Computed values

ordered Zr0.5Ti0.5VO4 [C222, no. 21] (-1.5% strain along [100], no Poisson relaxation) was studied in DFT-r2SCAN, where its net magnetization equals 0.17 μB per atom.
AgSbTi2O6 [R3, no. 146] was studied in MACE-MPA-0 (machine-learned potential), where its bulk modulus B_0 equals 36 GPa.
Within DFT-r2SCAN, Mg3Cd3SeTe5 [P3m1, no. 156] (+2.4% isotropic strain within the (10-10) plane) is found to have a hole effective mass (harmonic mean over directions) of 0.363 m0, an energy relative to the unstrained structure of 6.962 meV atom⁻¹ and an average in-plane normal stress (+ tensile, − compressive) of 1.443 GPa.
Hf2Zr5N7 [R-3m] was studied in SevenNet-0 (machine-learned potential), where its lowest q = 0 optical phonon frequency ν_opt (minus sign if imaginary) equals 59.02 cm^-1.
Bi3Te2Se [P3m1] (-1% biaxial strain in the (0001) plane) was studied in PET-OMat-S+D3(BJ) (machine-learned potential), where its mean atomic volume equals 32.2 Å³ per atom.
Within PBEsol+D3(BJ), ordered Si0.5Ge2.5N4 [Pm, no. 6] is found to have a conduction-band effective mass of 0.29 m0.
Within DFT-PBEsol, ZnSiSb2 [R3m, no. 160] is found to have an E_f of 0.13 eV per atom.
Within HSE06@PBE, ordered Ba0.5Sr0.5ZrO3 [Amm2, no. 38] (+1.5% isotropic strain within the (001) plane) is found to have a calculated band gap of 4.98 eV.
Within GW (G0W0 from PBE), cubic perovskite barium zirconate (+4.5% biaxial strain in (001), no Poisson relaxation) is found to have a calculated band gap of 4.16 eV. In the lab, unstrained BaZrO3 (perovskite, Pm-3m) shows a band gap of 5.0 eV (powder, optical spectroscopy).
Within DFT-PBEsol, rutile TiO2 [P42/mnm] (-3% biaxial strain in the (001) plane, other dimensions held) (remark: without LO-TO splitting) is found to have a highest-frequency Γ mode without LO–TO splitting of 874 cm^-1. Experiment gives unstrained TiO2 (rutile, P42/mnm) a highest zone-centre phonon of 826 cm⁻¹ (Raman).
Within DFT-r2SCAN, Na2H3CO4F [P2_1/m, no. 11] (-2% isotropic strain within the (010) plane) is found to have a unit-cell edge length a of 4.919 Å, a b-axis lattice constant of 6.264 Å, a c-axis length of 6.963 Å, a crystal density of 2.329 g/cm^3, a mean nearest-neighbour (NN) spacing of 1.354 Å and a distance from sodium to the closest atom in its first coordination shell of 2.316 Å.
Within DFT-PBEsol, SnHfO4 [Cmmm] is found to have a calculated minimum direct band gap of 2.291 eV.
ordered Al2.5In0.5N2As [Cm, no. 8] (+1.2% uniaxial strain parallel to [001]) was studied in DFT-PBEsol, where its largest In–ligand distance in the first coordination shell equals 2.166 Å and its mean transverse strain ε_trans equals -0.610 %.
Within SevenNet-0 (machine-learned potential), FeMn [P4/mmm, no. 123] is found to have a mean atomic volume of 10.5 Å³ per atom.
Within DFT-r2SCAN, KScTi2O6 [Pmm2, no. 25] is found to have an E_f of -3.27 eV per atom.
Within DFT-PBE, Au4VO4 [I-42m, no. 121] (+1% uniaxial strain parallel to [001]) is found to have a density of states N(E) averaged over approximately E_F ± 0.2 eV of 0.339 states/eV per atom.